1. paraelectric LiNbO3: LDA (remark: doubtful: it includes the strain energy of another functional's geometry) ΔHf -2.90 eV/atom [experiment: LiNbO3 (rhombohedral, R3c): formation enthalpy -1342 kJ/mol, or -2.782 eV/atom (powder, 298 K, oxide melt solution calorimetry with thermochemical cycle)]
2. orthorhombic Pt-Ag-Cu-Al compound PtAgCuAl in Pmmm: PBEsol N(E) within ~0.2 eV of EF 0.370 states/eV per atom, mean magnitude of the group velocity on the Fermi surface 6.966 10⁵ m/s
3. monoclinic Ge2Bi2STe4 in Cm: LDA computed band gap 0.43 eV
4. trigonal CuGaOSe in P3m1: PBEsol ΔHf -0.61 eV/atom
5. orthorhombic W-Mo compound WMo in Cmmm: AM05 (remark: without LO-TO splitting) maximum zone-center phonon frequency (no LO-TO splitting) 255 cm-1
6. hexagonal NbVN2 (niobium vanadium nitride) in P-6: r²SCAN N(E) within ~0.4 eV of EF 0.140 states/eV per atom
7. tetragonal W-Ni compound WNi in P4/mmm, +1.6% biaxial strain in the (001) plane: LDA lowest zone-centre optic mode frequency (negative when imaginary) 178.0 cm-1
8. α-PbO in P4/nmm: LDA atomic volume 18.8 Å³ per atom [experiment: volume 19.68 Å³/atom (77 K, diffraction)]